DFT results

## tetragonal Ta<sub>3</sub>W<sub>2</sub>Zr in P4/mmm
PET-OMAD-S (machine-learned potential) results
V/N: 18 Å³/atom

## tetragonal CuHgNaSe<sub>4</sub>Sn in I-4
r2SCAN results
V/N: 27 Å³/atom

## Ga2S3 in C2/m
r²SCAN+D3(BJ) results
V/N: 22 Å³/atom
lab value: Ga2S3 (Cc): volume 21.34 Å³/atom (294 K, diffraction)

## rhombohedral Al<sub>2</sub>Mo<sub>3</sub>W<sub>3</sub> in R32
PET-OMAD-S (machine-learned potential) results
V/N: 15 Å³/atom

## tetragonal Mg<sub>6</sub>NiPd<sub>4</sub>Pt in I4/mmm
HSE06 results
V/N: 15 Å³/atom

## monoclinic O<sub>3</sub>PdSr in C2/m, (010) plane strained biaxially by +1%
r2SCAN results
V/N: 14 Å³/atom

## tetragonal C<sub>3</sub>NbSi<sub>2</sub> in I-4m2
PET-OMAD-S (machine-learned potential) results
V/N: 12 Å³/atom

## NOF in P212121, at 4.5 GPa
PET-OMat-S+D3(BJ) (machine-learned potential) results
remark: doubtful: it relaxed to a cell whose proportions differ from the given one's by over 8%
V/N: 12 Å³/atom